{"formula": "rock-salt HfN", "case": "-2.4% equibiaxial strain in (110)", "expt.": "unstrained HfN (Fm-3m): volume 11.53 Å³/atom (diffraction)", "xc": "PET-OMAD-S (machine-learned potential)", "volume [Å³/atom]": 11.0}
{"formula": "zinc-blende GaP", "case": "-2.4% equibiaxial strain in (001)", "expt.": "unstrained GaP (zincblende, F-43m): electron mass 0.35 m_e", "xc": "DFT (LDA)", "CBM effective mass [m_e]": 0.31}
{"formula": "Mg2BaP2", "sg": "#164", "xc": "DFT-PBE", "hole eff. mass (directional harmonic avg.) [m_e]": 0.351}
{"formula": "ZnSr2N2", "sg": "#139", "expt.": "volume 19.24 Å³/atom (diffraction)", "xc": "DFT-PBEsol", "volume [Å³/atom]": 18.6}
{"formula": "rutile SnO2", "case": "-0.8% equibiaxial strain in (001)", "expt.": "unstrained SnO2 (P42/mnm): electron mass 0.3 m_e (density-of-states)", "xc": "DFT-r2SCAN", "CBM effective mass [m_e]": 0.22}
{"formula": "6H-SiC", "sg": "#186", "case": "+0.8% equibiaxial strain in (11-20)", "expt.": "unstrained SiC (6-layer polytype, P63mc): volume 10.36 Å³/atom (diffraction)", "xc": "DFT-PBEsol", "volume [Å³/atom]": 10.5}
{"formula": "TaWMo2", "sg": "Fm-3m", "xc": "DFT-r2SCAN", "density of states within about 0.2 eV of the Fermi energy [states/eV per atom]": 0.436, "avg. Fermi velocity vF [10⁵ m/s]": 7.520, "arithmetic mean of the Voigt and Reuss shear moduli [GPa]": 119.9, "Young's modulus (Voigt–Reuss–Hill average) [GPa]": 313.2, "elastic constant C11 [GPa]": 480.1, "elastic constant C12 [GPa]": 164.2}
{"formula": "Pd", "sg": "Fm-3m", "case": "at 8 GPa", "expt.": "Pd (fcc, Fm-3m) at ambient pressure: bulk modulus 180 GPa", "xc": "DFT-PBE", "incompressibility [GPa]": 212}